Simulation summary

Crystal & Space group & System & Method & Remark & Volume [Å³/atom] & expt. \\
\hline
Pt-Zn-Ga compound Pt$_{2}$ZnGa$_{2}$ & No. 164 & - & r2SCAN meta-GGA & - & 16.2 & - \\
Ti-Nb-W-Al compound Ti$_{4}$NbWAl$_{6}$ & No. 12 & - & r2SCAN meta-GGA & - & 15.9 & - \\
PdZr2 & I4/mcm & - & PET-MAD-S 1.6 (machine-learned potential) & - & 20.3 & PdZr2 (I4/mmm): volume = 19.87 Å³/atom (diffraction) \\
ZnGe2 & Fm-3m & - & HSE06 hybrid DFT & - & 19.5 & - \\
ordered Rb$_{0.5}$Na$_{0.5}$Mg$_{0.25}$Zn$_{0.75}$As & No. 42 & at 4.5 GPa & r2SCAN+D3(BJ) & - & 21.6 & - \\
potassium titanium ruthenium fluoride K$_{2}$TiRuF$_{6}$ & No. 225 & - & r2SCAN+D3(BJ)-ATM & doubtful & 15.6 & - \\
potassium thallium vanadium selenide K$_{2}$TlVSe$_{4}$ & No. 121 & +2% uniaxial strain along [001] & HSE06 hybrid DFT & - & 31.7 & - \\
Y$_{2}$LaNC$_{2}$ & No. 164 & +1% biaxial strain in the (0001) plane & AM05 & - & 16.9 & - \\